DFT results

| crystal | symmetry | method | average volume per atom [Å³/atom] | measured |
|---|---|---|---|---|
| Sb4OS3Br4 | P1 | r²SCAN | 28.4 | - |
| U2GeSi5 | I4/mmm | PBEsol | 16.2 | - |
| ScAlTe3Cl | P-3m1 | r²SCAN+D4 | 31.4 | - |
| Ti2Ir3 | I4/mmm | r²SCAN | 14.8 | - |
| Li2ZrN2 (lithium zirconium nitride) | P63mc | r²SCAN | 10.4 | - |
| HgCdTe2 | P42/m | r²SCAN+rVV10 | 35.1 | - |
| Mg2Hf3O8 | P63mc | HSE06 | 12.4 | - |
| Ti5Fe2Ru8Sn2Si3 | I4/mmm | r²SCAN+rVV10 | 13.6 | - |
| Tb6YTe8 | Fm-3m | r²SCAN+rVV10 | 30.6 | - |
| Th2Fe2Cl | P63/mmc | r²SCAN | 23.9 | - |
| Bi2Mg15Cd8Se23 | P1 | HSEsol | 27.3 | - |
| NaNb8C6S4 | P2/m | r²SCAN | 14.3 | - |
| Na2Si6O13 | P21 | r²SCAN | 14.1 | - |
| ThZrSb | P4/nmm | r²SCAN | 27.2 | - |
| ZrTiO4 (zirconium titanate) | I41/a | r²SCAN+U | 10.8 | - |
| Zr26Ni27Sn27 | F-43m | r²SCAN | 19.3 | - |
| Sn2GeO6 | P21/c | r²SCAN+rVV10 | 11.0 | - |
| AlGeAsO6 | P321 | r²SCAN+rVV10 | 8.8 | - |
| TaNi2Pd | P21/m | r²SCAN | 13.2 | - |
| Zn30GeTe24S5 | C2 | HSEsol | 26.2 | - |
| Zn3Be4O7 | P21 | r²SCAN | 8.7 | - |
| pyrochlore silver metaantimonate | - | r²SCAN | 13.5 | volume = 13.44 Å³/atom (298 K, diffraction) |
| Rb4Mg3Cl10 | I4/mmm | r²SCAN+rVV10 | 26.0 | - |
| RePt | P63/mmc | r²SCAN | 14.8 | - |